* B2AsP (I-42d), gap: HSE06, wavelength: 589, thickness: 500: r2SCAN+rVV10 with independent particles and HSE06's gap, at long wavelengths n(0) (IPA) 2.93, Δn(ω→0) in the IPA 0.009
* HfO2: polar orthorhombic HfO2 with 3 Si and 1 H added, and 3 Hf removed, in charge state −1, structure ae427d: our DFT code (PBEsol) energy relative to the initial configuration -1.75 eV
* NaOH (Cmc21), (010) surface: r2SCAN+rVV10 ionization energy 4.2 eV
* K2SiCl6 (Fm-3m): r2SCAN+rVV10 electron effective mass m* 0.53 m_0
* ThCr2Si2-type Pd2BaAs2: r2SCAN meta-GGA E_form -0.8 eV/atom
* CaYPd2 (P1): r2SCAN meta-GGA cell volume per atom 23 Å^3/atom
* Rb3ZnH5 (I4/mcm): r2SCAN meta-GGA cell volume per atom 20 Å^3/atom
* Li2PtSi3 (P63/mmc), interstitial H: BEEF-vdW H binding energy (one added atom) -1.04 eV, partial atomic volume of a single added H atom 4.9 Å³, Δμ_tot of the cell upon incorporation of a single H atom 0.00 Bohr magnetons
* KNaBa2V2O8 (P-3m1): r2SCAN meta-GGA E_form -2.8 eV/atom
* ZrHf3CsN5 (R3m): r2SCAN+rVV10 mass per unit volume 10.02 g/cm^3, formation energy ΔEcp relative to the most competing phases 43 meV per atom, E_coh per atom 6.81 eV/atom, D(EF) 0.18 per eV per atom
* Mg4LaCa2Ge4 (Immm): r2SCAN meta-GGA cell volume per atom 23 Å^3/atom
* Rh2LaB2 (Fddd): r2SCAN meta-GGA calculated electronic band gap 0.0 eV
* HgKSbS3 (P2_1/c): HSE06 hybrid DFT calculated electronic band gap 2.1 eV
* NbScCa2O6 (P2_1/c): DD-r2SCANH with spin-orbit coupling calculated electronic band gap 5.7 eV
* SrV2O6 (C2/m), (110) surface: r2SCAN+rVV10 (remark: perhaps lowered by a distortion) surface energy per unit area 0.6 J/m^2
* WS2 with Ta impurities at 10^20 cm⁻³, grown at 900 °C under conditions corresponding to 0.6 on a scale from anion-poor (0) to anion-rich (1): our DFT code (r2SCAN) (remark: an upper limit) log10(compensating charge concentration [cm^-3]) 12
* GaAs grown in a hydrogen ambient (10^−1 bar, 550 °C, anion share 0.52) with Be at a doping level of 10^18.42 cm⁻³ and given a post-growth anneal at 550 °C: HSE (33% exact exchange) defect energies in mass action (remark: an upper limit) log10(compensating charge concentration [cm^-3]) 12
* HoMoSiB2 (P21/m): r2SCAN meta-GGA mass per unit volume 7.94 g/cm^3, formation energy ΔEcp relative to the most competing phases 43 meV per atom, D(EF) 0.33 per eV per atom
* AlK3O3 (C2/m): r2SCAN meta-GGA E_form -2.2 eV/atom
* AuTe2I (P2_1/c): r2SCAN+rVV10 cell volume per atom 33 Å^3/atom [measured: AuTe2I (Pmma): volume 30.24 Å³/atom (diffraction)]
* CAN-SiGeO4 with 12 bridging CH2 groups: r2SCAN-D4 H2O binding energy 40.5 kJ mol⁻¹, volumetric mass density 2.20 g/cm^3
* Rh2YSi2 (I4/mmm), hydrogen interstitial: DFT (PBEsol) H binding energy (one added atom) -0.34 eV, partial atomic volume of a single added H atom 1.9 Å³, Δμ_tot of the cell upon incorporation of a single H atom 0.00 Bohr magnetons
* Ir(111)-supported Cu layer: VASP (RPBE) center of the d band -2.10 eV, energy of the most favorable exchange with the second layer 0.69 eV, upward shift of OH from the scaling line -0.41 eV, oxygen reduction reaction (ORR) overpotential 1.63 V
* KBa3N3Te3 (P2/m): HSE06 hybrid DFT calculated minimum direct band gap 2.45 eV